Formula & Symmetry & System & Theory & Maximum site-projected spin moment [Bohr magnetons] & lab value \\
\hline
LiNbO3-type MnTiO3 & - & - & r2SCAN & 4.357 & ordered moment = 3.9 μB (for Mn, at 2 K, by neutron diffraction) \\
trigonal MnFeTe2 (10-10) & P-3m1 & 14.1 Å thin film & PBEsol & 3.507 & - \\
ScBi2FeO6 & R3 & - & r2SCAN & 4.091 & - \\
trigonal ordered In0.25Al0.75N & P3m1 & neutral indium vacancy (V_In), 32 atoms per supercell & r2SCAN & 0.563 & - \\
bcc Fe & Im-3m & (001) surface, 9.9 Å film & PBE & 2.928 & - \\
spinel CdCr2Se4 & Fd-3m & - & PBEsol & 2.950 & - \\
hexagonal GdH3O3 & P6_3/m & - & PBE & 6.792 & - \\
cubic Ba2RuSnO6 & Fm-3m & - & HSE06 & 1.212 & - \\
orthorhombic CoZn4O5 & Immm & - & LDA & 2.494 & - \\
orthorhombic Cu2FeGeS4 & Fmm2 & - & PBE & 3.010 & Cu2FeGeS4 (I-42m): ordered moment = 3.5 μB (for Fe, give or take 0.3, at 4.2 K, by neutron diffraction, on a powder) \\
VSeO4 & P21/c & - & r²SCAN+D3(BJ) & 0.701 & - \\
monoclinic Li5TaO5 & C2/m & fluorine-on-oxygen substitution (F_O) (site 2 of 3), 10% F doping & PBEsol & 0.348 & - \\